| Formula | Symmetry | System | Functional | Remark | Result | experimental value |
|---|---|---|---|---|---|---|
| C20H16Br2 | P-1 | -1.5% biaxial strain in the (001) plane | r²SCAN+rVV10 | - | mean atomic volume 9.9 A^3/atom | unstrained C20H16Br2 (P-1): volume = 10.60 Å³/atom (133 K, diffraction) |
| Tl2FeSe2 | #72 | on the lattice of K2FeSe2 | r²SCAN | - | average nearest-neighbor distance ⟨dNN⟩ 2.802 angstrom; average distance from the Tl site to its 10 nearest neighbors 3.515 angstrom | - |
| CaNi4O8 | #166 | - | HSE06 | - | computed band-gap energy 1.46 eV | - |
| 87R-SiC | #160 | -0.75% uniaxial strain along [1-100] | PBEsol | - | mean atomic volume 10.3 A^3/atom | unstrained SiC (R3m): volume = 10.35 Å³/atom (diffraction) |
| Ag4Sn | #12 | +1.2% biaxial strain in the (100) plane | PBEsol | - | computed band-gap energy 0.00 eV | - |
| ordered HfS0.5Se1.5 | #156 | -2% biaxial strain in the (0001) plane | r²SCAN+D3(BJ) | - | mean atomic volume 23.6 A^3/atom | - |
| LiMn2Rh3 | P4/mmm | - | PET-OMat-S (machine-learned potential) | - | ΔEf -0.19 eV per atom | - |
| GdBiSO2 | #8 | - | PBEsol | - | net spin moment 1.40 μB per atom | - |
| SnSe | #216 | - | r²SCAN | - | ΔEf -0.11 eV per atom | SnSe (Pnma): formation enthalpy = -92 kJ/mol (298 K) |
| orthorhombic SrZrO3 | #62 | +2.4% uniaxial strain along [100] | r²SCAN | - | computed band-gap energy 4.24 eV | - |
| In2CN2O2 | #164 | - | SevenNet-l3i5 (machine-learned potential) | - | ΔEf -0.68 eV per atom | - |
| Zn4Cd6SeSTe8 | P1 | -1% biaxial strain in the (001) plane | mBJ | - | computed band-gap energy 1.85 eV | - |
| Ga2Ge2O7 | C2/c | - | PBEsol | - | ΔEf -1.79 eV per atom | - |
| IrPd7 | #225 | - | mBEEF | - | electronic density of states near the Fermi level (within about 0.2 eV) 1.558 states/eV per atom | - |
| TaNb2VN4 | #25 | +1% biaxial strain in the (001) plane | PBEsol | without LO-TO splitting | highest optical phonon frequency at Γ 645 cm^-1 | - |
| CsHN2MoO9 | #14 | - | r²SCAN | - | Debye temperature from elastic wave velocities 144.2 K | - |